Within GGA-PBE, Al2PN (P-4m2) (remark: doubtful: it includes the strain energy of another functional's geometry) is found to have a ΔH_mix relative to AlN (F-43m) and AlP (F-43m) of 282.5 meV/atom.
Within r2SCAN meta-GGA, a phosphorus dopant on a sulfur site (P_S) in Tl3SbS3 (R3m) (1 in 12) is found to have a substitution energy of 2.20 eV.
Within revPBE, the (001) surface plane of B20 AlPt (P213) (9.7 Å film) is found to have a work function Φ of 4.29 eV.
Within DFT-LDA, a two-dimensional (2D) nanosheet of NbSSe (P63mc) (3 layers) is found to have a DOS at E_F of 0.974 states/eV per atom.
Within HSE06 hybrid DFT, GaAl2N3 (P-3m1) is found to have a calculated maximum bandgap in the neighbourhood of the Fermi energy of 4.310 eV and a calculated HOMO-LUMO gap of 4.310 eV. As measured, GaAl2N3 (alloy, P63mc) has a band gap of 4.87 eV (film, optical transmittance and reflectance).
The (010) surface of Ga3AlP2As2 (Cm) (4.0 Å film) was studied in HSE06@PBE, where its calculated minimum direct band gap equals 2.656 eV.
Within HSE03, a vanadium dopant on a titanium site in pyrochlore La2Ti2O7 (Fd-3m) (1 in 8) is found to have a calculated HOMO-LUMO gap of 2.526 eV, a net magnetic moment of the simulation cell (spin only) of 1 Bohr magnetons and a maximum spin magnetic moment on a single atom of 0.816 Bohr magnetons.
The (11-20) surface of wurtzite AlP (P63mc) (9.7 Å film) was studied in HSE06 hybrid DFT, where its calculated minimum direct band gap equals 2.659 eV. When bulk AlP (phase not stated) is measured, the smallest direct gap is 3.62 eV (77 K).
A two-dimensional (2D) nanosheet of BiSbTe3 (P21/m) (1 layer) was studied in PBEsol+D3, where its conduction-band effective mass equals 0.10 m_e.
The (100) surface plane of GaPO4 (I-4) (4.9 Å film) was studied in PBE0@PBE, where its calculated minimum direct band gap equals 5.722 eV. Measurements on bulk GaPO4 (P3121) find a band gap of 7.1 eV.
The (110) surface plane of VFe (Pm-3m) (4.0 Å film) was studied in GGA-PBEsol (remark: doubtful), where its spin polarization around the Fermi energy equals -4.98 %.
Within RPBE, Ta6CN5 (Amm2) is found to have a density of states within about 0.4 eV of the Fermi energy of 0.129 states/eV per atom.
A two-dimensional (2D) nanosheet of Ga6Te2SeS3 was studied in GGA-PBE (remark: doubtful), where its electron affinity χ equals 4.45 eV.
Within r2SCAN meta-GGA, the (100) surface plane of FeCoSi2 (P21) (4.4 Å film) (remark: doubtful: it includes the strain energy of another functional's geometry) is found to have a surface energy of 2.13 J/m².
Within PET-OMAD-S (machine-learned potential), Nb4C3 (Fmmm) is found to have a mean atomic volume of 12.3 Å³/atom.
A phosphorus dopant on a sulfur site (P_S) in NbWS2Se2 (P-6m2) (12.5% P) was studied in PBE+D3(BJ), where its density of states within about 0.4 eV of the Fermi energy equals 0.472 states/eV per atom.
Within GGA-PBEsol, CdZn3S3Se (R3m) is found to have an elastic tensor component C13 of 44.25 GPa, an elastic tensor component C33 of 119.7 GPa, an elastic tensor component C44 of 23.48 GPa and a ν (Hill average) of 0.330.
Within r2SCAN+D3(BJ), a two-dimensional (2D) nanosheet of 6R-PbI2 (1 layer) is found to have an electron affinity χ of 3.60 eV.
Ta3Nb3HgSn (R3) was studied in GGA-PBE, where its calculated density equals 12.64 g/cm^3, its mean distance to the closest neighbouring atom equals 2.721 Å, its lattice constant a equals 7.435 Å, its unit cell dimension c equals 9.392 Å, its mean bond length at the Nb site for 14-fold coordination equals 3.089 Å and its mean bond length at the Ta site for 14-fold coordination equals 3.087 Å.
YNi3Rh2 (P6/mmm) was studied in rSCAN (remark: doubtful: the cell and its end members may not have kept one structure), where its ΔH_mix relative to YNi5 (P6/mmm) and YRh5 (P6/mmm) equals 17.16 meV/atom.
A neutral native tin interstitial (Sn_i) in α-Sn (32-atom cell) was studied in GGA-PBEsol, where its density of states within about 0.4 eV of the Fermi energy equals 0.152 states/eV per atom.
The (110) surface plane of TiSnSe4 (Imma) (5.2 Å film) was studied in GGA-PBEsol, where its mean distance to the closest neighbouring atom equals 2.483 Å, its film thickness (nucleus to nucleus) equals 3.573 Å and its smallest interatomic separation equals 2.388 Å.
A carbon dopant on a nitrogen site (C_N) (next to 3 In and 3 Sc) in YScIn2N4 (R-3m) (1 in 16) was studied in r2SCAN meta-GGA, where its calculated maximum bandgap in the neighbourhood of the Fermi energy equals 1.679 eV and its calculated HOMO-LUMO gap equals 0.000 eV.
Within optB88-vdW, a neutral lanthanum-on-yttrium antisite defect (La_Y) in LaYAl2O6 (R32) (40-atom cell, from the pure elements) (remark: doubtful: it includes the strain energy of another functional's geometry) is found to have a defect formation energy of 0.31 eV.
A neutral lithium interstitial (Li_i) in Al6N5P (P3m1) (36-atom cell) was studied in GGA-PBEsol, where its maximum host-atom displacement Δr_max equals 0.100 Å.
The (001) surface of rock-salt YbS (Fm-3m) (11.3 Å film) was studied in r2SCAN meta-GGA, where its film thickness (nucleus to nucleus) equals 8.459 Å.
The (001) surface plane of Zr3CN2 (I4/mmm) (7.0 Å film) was studied in GGA-PBE, where its mean distance to the closest neighbouring atom equals 2.263 Å, its film thickness (nucleus to nucleus) equals 4.740 Å and its smallest interatomic separation equals 2.207 Å.
The (10-10) surface plane of RhCo2 (P-3m1) (9.0 Å film) was studied in GGA-PBEsol, where its density of states within about 0.2 eV of the Fermi energy equals 1.328 states/eV per atom, its spin polarization around the Fermi energy equals -46.48 % and its maximum spin magnetic moment on a single atom equals 1.971 Bohr magnetons.
The (010) surface plane of Au2O3 (Fdd2) (6.4 Å film) was studied in GGA-PBE, where its IP equals 6.56 eV.
A neutral scandium-on-magnesium antisite defect (Sc_Mg) in MgSc2S4 (Fd-3m) (28-atom cell, from the pure elements) was studied in GGA-PBEsol, where its defect formation energy equals -0.37 eV.
Within GGA-PBEsol, the (11-20) surface of ScP (P63/mmc) (9.2 Å film) is found to have a work function Φ of 4.24 eV.
The (001) surface of brezinaite (Cr3S4) (C2/m) (16.2 Å film) was studied in GGA-PBE, where its density of states within about 0.2 eV of the Fermi energy equals 0.397 states/eV per atom, its spin polarization around the Fermi energy equals 26.59 % and its maximum spin magnetic moment on a single atom equals 2.780 Bohr magnetons.